First-principles data

crystal; symmetry; system; theory; remark; computed band gap [eV]; measured
(V0.25Fe0.75)2O3; No. 167; random alloy; HSE06; -; 2.0; -
Mo0.75Ru0.25S2; R3m; random alloy; HSE06; -; 0.6; -
Hf0.37Zr0.63Se2; No. 164; random alloy; HSE06; -; 1.0; -
Sc2Te2.25S0.75; No. 70; random alloy; HSE06; -; 0.8; -
GaNTi2; No. 194; -; r²SCAN; -; 0.0; -
BaZr0.5Bi0.5O3; No. 221; random alloy; HSE06; -; 0.8; -
ZrSe2.25S0.75; No. 11; random alloy; HSE06; -; 1.3; -
SnS0.5Te0.5; Pnma; random alloy; HSE06; -; 1.1; -
(Ni0.125Mg0.875)2GeO4; No. 227; random alloy; HSE06; -; 4.5; -
Ca0.625Y0.375VO3; No. 62; random alloy; HSE06; -; 1.4; -
PuTe3; No. 63; -; r2SCAN+rVV10; -; 0.0; -
Ni1.167Zn1.833V2O8; No. 64; random alloy; HSE06; -; 4.1; -
C7V8; No. 212; -; r²SCAN; -; 0.0; C7V8 (phase not stated): band gap 0 eV (metallic, no gap)
chalcopyrite AgAlS2; No. 122; -; r²SCAN; -; 2.5; band gap 3.13 eV (single crystal, room-temperature gap)
CoNbRhRu; No. 47; -; r²SCAN; -; 0.0; -
ZnO0.978Te0.022; No. 216; random alloy; HSE06; -; 1.8; -
Te0.938Se0.062O3; No. 167; random alloy; HSE06; -; 2.8; -
BeFe2Si; No. 139; -; r²SCAN; -; 0.0; -
Lu0.5Sc0.5VO4; I41/amd; random alloy; HSE06; -; 4.3; -
Mg2GeO4; Fd-3m; -; r²SCAN; -; 4.1; Mg2GeO4 (spinel, Fd-3m): optical gap 5.1 eV (film, spectroscopic ellipsometry)
Mg0.875Cr0.125O; No. 225; random alloy; HSE06; -; 2.8; -
Hf0.975Si0.025O2; No. 14; random alloy; HSE06; -; 5.7; -
AsSe4Sn; No. 12; -; r2SCAN+rVV10; -; 0.0; -
Ba0.75Ca0.25MoO4; No. 88; random alloy; HSE06; -; 5.4; -
LuNi0.5Co0.5O3; No. 62; random alloy; HSE06; -; 1.2; -
In1.5Sc4.5WO12; No. 148; random alloy; HSE06; -; 4.6; -
ZnTi0.625Ge0.375O3; R-3; random alloy; HSE06; -; 4.7; -
Sn0.636Zr0.364Se2; No. 164; random alloy; HSE06; -; 0.8; -
Zn0.622Pb0.378S; No. 216; random alloy; HSE06; The cell didn't keep the structure that is given, since its atoms moved up to 1.4 Å from their sites and it was strained by 6%, so its values are those of a distorted form; 1.7; -